{"compound": "ordered Sn0.2Ge0.4Si0.4", "space_group": "C2/m", "method": "MACE-MPA-0 (machine-learned potential)", "volume [Å3/atom]": 24}
{"compound": "Ba5P4", "space_group": "Cmce", "method": "DFT-r2SCAN", "volume [Å3/atom]": 33, "measured": "Ba5P4 (Pnma): volume 32.10 Å³/atom (diffraction)"}
{"compound": "CsTlK2S2", "space_group": "Pmn21", "method": "DFT-PBEsol", "volume [Å3/atom]": 32}
{"compound": "TiPt2Ni2Si3", "space_group": "P2", "method": "DFT-PBEsol", "volume [Å3/atom]": 13}
{"compound": "MgTe", "space_group": "R-3m", "method": "HSE06+D3", "volume [Å3/atom]": 33, "measured": "MgTe (P63mc): volume 33.00 Å³/atom (diffraction)"}
{"compound": "Lu3La5Si8O28", "space_group": "P1", "method": "DFT-r2SCAN", "volume [Å3/atom]": 13}
{"compound": "Al4AgCo2", "space_group": "R3m", "method": "PET-OMat-S (machine-learned potential)", "volume [Å3/atom]": 14}
{"compound": "Al3IrMg2", "space_group": "P63/mmc", "method": "DFT-PBEsol", "volume [Å3/atom]": 17}
{"compound": "V2O3", "space_group": "R-3", "method": "PET-OMat-S (machine-learned potential)", "remark": "doubtful: it relaxed to a cell whose proportions differ from the given one's by over 8%", "volume [Å3/atom]": 11, "measured": "V2O3 (R-3c): volume 9.91 Å³/atom (diffraction)"}
{"compound": "rhombohedral As2Te3", "method": "PET-MAD-S 1.6+D3(BJ) (machine-learned potential)", "volume [Å3/atom]": 28, "measured": "As2Te3 (C2/m): volume 28.45 Å³/atom (diffraction)"}
{"compound": "Ta2WC3", "space_group": "I4/mmm", "method": "DFT-r2SCAN", "volume [Å3/atom]": 11}
{"compound": "Cd2ZnAu6Mg3Ba3", "space_group": "C2", "method": "DFT-r2SCAN", "volume [Å3/atom]": 25}